rutile RuO₂, +1.5% uniaxial strain along [100]
functional: r2SCAN meta-GGA
volume per atom: 10.4 Å^3/atom
lab value: unstrained RuO2 (P42/mnm): volume = 10.46 Å³/atom (diffraction)

intermetallic Y₆Zn₃AlGa₂ (#71), +3.6% uniaxial strain along [001]
functional: GGA-PBEsol
volume per atom: 22.5 Å^3/atom

intermetallic Zn₇Al (#225)
functional: r2SCAN-L
volume per atom: 14.9 Å^3/atom

ZrTe₄ (zirconium telluride) (#124)
functional: GGA-PBEsol
volume per atom: 30.0 Å^3/atom

Rb₂AgAlBr₆ (rubidium silver aluminum bromide) (#225)
functional: GGA-PBEsol
volume per atom: 29.5 Å^3/atom

Hf₂S (hafnium sulfide) (#194), +1.5% biaxial strain in the (0001) plane
functional: GGA-PBEsol
volume per atom: 19.2 Å^3/atom

intermetallic Nb₂CrMn (#225)
functional: r2SCAN meta-GGA
volume per atom: 14.4 Å^3/atom

Y2AlInBr8 (P-1)
functional: r2SCAN+rVV10
volume per atom: 34.1 Å^3/atom